Sb (Pm-3m) by PET-OMat-S (machine-learned potential) -> average volume per atom 29.6 A^3/atom; vs experiment: volume 31.55 Å³/atom (diffraction)
monoclinic MoPtS4 (#10) by rev-vdW-DF2 -> average volume per atom 18.6 A^3/atom
cubic Ge4SiTa3 (#215) by DFT (PBEsol) -> average volume per atom 23.7 A^3/atom
monoclinic InN3ScY (#12), external pressure of 4 GPa by PET-MAD-S 1.6 (machine-learned potential) -> average volume per atom 12.7 A^3/atom
hexagonal close-packed Zn, external pressure of 15 GPa by DFT (r2SCAN) -> average volume per atom 12.5 A^3/atom; vs experiment: Zn (P63/mmc) at ambient pressure: volume 15.21 Å³/atom (diffraction)
orthorhombic HfSi8Ti2Zr (#38) by DFT (r2SCAN) -> average volume per atom 15.3 A^3/atom
trigonal CoCu2Ni (#156), -0.8% (0001) biaxial strain by PET-OMat-S (machine-learned potential) -> average volume per atom 11.1 A^3/atom
hexagonal GeTe (#186) by DFT (PBEsol) -> average volume per atom 32.8 A^3/atom; vs experiment: GeTe (Fm-3m): volume 26.81 Å³/atom (diffraction)
tausonite (O3SrTi), -3% uniaxial strain parallel to [111] by SevenNet-l3i5 (machine-learned potential) -> average volume per atom 12.1 A^3/atom; vs experiment: unstrained O3SrTi (Pm-3m): volume 11.91 Å³/atom (diffraction)
cubic CaO6Ru2Sr (#225) by PET-OMat-S (machine-learned potential) -> average volume per atom 12.3 A^3/atom
GaAlAsBi (R3m) by PET-OMAD-S (machine-learned potential) -> average volume per atom 27.2 A^3/atom
YSc2GaN4 (C2/m) by DFT (LDA) -> average volume per atom 11.4 A^3/atom
monoclinic NiP2 by PW91 -> average volume per atom 15.0 A^3/atom; vs experiment: volume 14.50 Å³/atom (diffraction)
CoNi3O4 (P2/m), -1.5% uniaxial strain along [100] by rigid-ion Morse (force field) -> average volume per atom 9.2 A^3/atom
rhombohedral CoLi2Mn3O8 (#160), +0.5% (0001) biaxial strain by DFT (PBEsol) -> average volume per atom 9.5 A^3/atom
monoclinic Al5GaP3Sb3 (#8), +2% uniaxial strain parallel to [010] by DFT (LDA) -> average volume per atom 24.4 A^3/atom
cubic CLuRu3 (#221), +2.4% (110) biaxial strain by DFT (r2SCAN) -> average volume per atom 14.3 A^3/atom
skutterudite RhSb3 by DFT (r2SCAN) -> average volume per atom 25.2 A^3/atom; vs experiment: volume 24.59 Å³/atom (diffraction)
trigonal S3Se5W4 (#156) by GFN1-xTB (tight binding) -> average volume per atom 18.0 A^3/atom
hexagonal NNb (#186) by optB88-vdW -> average volume per atom 13.3 A^3/atom; vs experiment: NNb (Fm-3m): volume 10.47 Å³/atom (diffraction)
orthorhombic CoGe2Ni (#26) by PET-OMat-S (machine-learned potential) -> average volume per atom 13.4 A^3/atom
tetragonal GaO3Sc (#140) by SevenNet-l3i5 (machine-learned potential) -> average volume per atom 10.6 A^3/atom
trigonal MoSe4W (#164) by MACE-MPA-0+D3(BJ) (machine-learned potential) -> average volume per atom 20.5 A^3/atom
rhombohedral C5Si9 (#160) by DFT (PBE) -> average volume per atom 12.5 A^3/atom
tetragonal EuLi2O7Ta2 (#139) by PBE+U -> average volume per atom 12.2 A^3/atom
tetragonal AlAs2Ga (#115), +0.8% (001) biaxial strain by DFT (PBE) -> average volume per atom 24.0 A^3/atom
ZrTiSi4 (F222), +2.4% biaxial strain in the (001) plane by DFT (LDA) -> average volume per atom 15.4 A^3/atom
tetragonal MoRu2Ti (#123), +2% uniaxial strain parallel to [001] by PET-OMAD-S (machine-learned potential) -> average volume per atom 14.3 A^3/atom
Pb2BiNbO6 (Pmm2), at 4 GPa by rev-vdW-DF2 -> average volume per atom 15.9 A^3/atom
wurtzite ClLi by DFT (LDA) -> average volume per atom 19.4 A^3/atom; vs experiment: ClLi (Fm-3m): volume 17.00 Å³/atom (diffraction)
cubic CTi, external pressure of 6 GPa by revTPSS -> average volume per atom 9.9 A^3/atom; vs experiment: CTi (Fm-3m) at ambient pressure: volume 10.13 Å³/atom (diffraction)
tetragonal Ge2Th3 (#127) by DFT (PBEsol) -> average volume per atom 25.5 A^3/atom; vs experiment: volume 26.51 Å³/atom (diffraction)